Calculated properties

When Hf2ZrCo in Cmc21 (-2.4% uniaxial strain along [100], other dimensions held) is calculated with r2SCAN-L, the calculated bandgap is 0.00 eV. We ran GAM on CuB2SiO6 in R-3 and found that its calculated bandgap is 0.00 eV. We ran AM05 on ordered AlAs0.25Sb0.75 in Amm2 and found that its calculated bandgap is 0.57 eV. We ran LDA on mercurous iodide (HgI) in I4/mmm (under biaxial strain of -3% in the (001) plane) and found that its calculated bandgap is 1.33 eV. In experiments on HgI (I4/mmm), the band gap is 2.37 eV (at 300 K, by optical absorption, on a single crystal). When Ru6Cd5P in Immm (at a pressure of 20 GPa) is calculated with PBEsol, the calculated bandgap is 0.00 eV. When MoTiCSi in R3m (at a pressure of 3 GPa) is calculated with r2SCAN, the calculated bandgap is 0.00 eV. When Hf4NiPd7Al4 in P-43m is calculated with PBEsol, the calculated bandgap is 0.00 eV. When Hg3Zn5S5Se3 in P3m1 (+0.5% biaxial strain in the (0001) plane) is calculated with HSE06, the calculated bandgap is 0.75 eV. When GePBr in P63mc (at 1 GPa) is calculated with HSEsol, the calculated bandgap is 0.66 eV. When Mg2IrZnO6 in R3 is calculated with LDA (remark: doubtful: the cells may be in different spin or electronic states, so their differences needn't come from the stated change), the calculated bandgap is 0.00 eV. When ordered In0.75Al0.25N in Cm is calculated with HSE06@PBE, the calculated bandgap is 1.33 eV. We ran DD-r2SCANH on Ba2CPNIBr in Pm and found that its calculated bandgap is 4.57 eV. When carbon dioxide phase I (at a pressure of 1.5 GPa) is calculated with LDA, the calculated bandgap is 6.71 eV. When BaSrScSbO6 in R3 is calculated with GW (G0W0@r2SCAN), the calculated bandgap is 6.17 eV. We ran HSE12 on C3H9IGe in P21/m (at the lattice parameters of C3H9ISn) and found that its calculated bandgap is 5.51 eV. We ran AM05 on TaNbInC in P-3m1 and found that its calculated bandgap is 0.00 eV.